Computed values

GGA-PBEsol gives FeInGaSe4 (I-4) a calculated band-gap energy of 0.0 eV. HSE gives Cs2PdSe2 (Pbam) a calculated band-gap energy of 2.0 eV. HSE gives the (10-10) face of Ti3Ni3Ge2Si (P-62m) (film 16.0 angstroms in thickness) a calculated band-gap energy of 0.0 eV. LDA (VWN) gives CoAl (cobalt aluminide) (P213) a calculated band-gap energy of 0.0 eV. Experiment gives CoAl (Pm-3m) a band gap of 0 eV (metallic, no gap). GGA-PBEsol predicts that Ag8Ge (I4/mmm) has a calculated band-gap energy of 0.0 eV. HSE gives the (11-20) surface of TaMo5 (P-3m1) (8.9 Å film) a calculated band-gap energy of 0.0 eV. r²SCAN gives Y5CuTe4 (I4/m) a calculated band-gap energy of 0.0 eV. GGA-PBEsol gives the (110) face of Ag13In2 (P-1) (film 7.8 angstroms in thickness) a calculated band-gap energy of 0.0 eV. r²SCAN0 predicts that Si4PN3 (C2/m) has a calculated band-gap energy of 1.6 eV. HISS+SOC predicts that the (100) face of TaPd2 (Immm) (film 5.7 angstroms in thickness) has a calculated band-gap energy of 0.0 eV. HSEsol gives the (11-20) face of Sr3Bi2 (tristrontium dibismuthide) (P-3m1) (film 8.4 angstroms in thickness) a calculated band-gap energy of 0.5 eV. HSE gives the (110) surface of MoCu5 (P4/mmm) (3.6 Å film) a calculated band-gap energy of 0.0 eV. rMS-RPBEl predicts that the (110) face of Rb2Te5 (C2/m) (film 20.2 angstroms in thickness) has a calculated band-gap energy of 0.9 eV. HSE gives AgInSn (P2/m) a calculated band-gap energy of 0.0 eV. rVV10 predicts that a two-dimensional (2D) nanosheet of ordered SnS1.2Se0.8 (C2/m) (N = 2 layers) has a calculated band-gap energy of 0.8 eV. As measured, bulk SnS1.2Se0.8 (alloy, P-3m1) has an optical gap of 1.71 eV (300 K, piezoreflectance). r²SCAN gives the (110) face of Cs2Zn2STe2 (C2/m) (film 4.1 angstroms in thickness) a calculated band-gap energy of 2.9 eV. GGA-PBEsol gives the (100) face of ordered YSc1.5Ga0.5N3 (C2/m) (film 6.9 angstroms in thickness) a calculated band-gap energy of 0.6 eV. HISS predicts that a two-dimensional (2D) nanosheet of SrBiSe2F (P4/nmm) (number of layers: 1) has a calculated band-gap energy of 1.2 eV. DFT-LDA gives a two-dimensional (2D) nanosheet of ScI3 (scandium triiodide) (R-3) (N = 4 layers) a calculated band-gap energy of 2.1 eV. TASK gives the (110) surface of LaBiO2Se (P21/m) (10.3 Å film) a calculated band-gap energy of 3.0 eV. AM05 gives the (001) face of LiLaGe2 (Pnma) (film 21.5 angstroms in thickness) a calculated band-gap energy of 0.0 eV. revTPSS predicts that Pb4SnS3Se2 (Imm2) (remark: doubtful: the gap is so narrow that the bands may be crossed or inverted) has a calculated band-gap energy of 0.1 eV. r²SCAN gives the (100) face of MnGe4Se5 (I4) (film 8.7 angstroms in thickness) a calculated band-gap energy of 0.8 eV. BEEF-vdW gives the (100) face of TiV3 (P4/nmm) (film 8.9 angstroms in thickness) a calculated band-gap energy of 0.0 eV.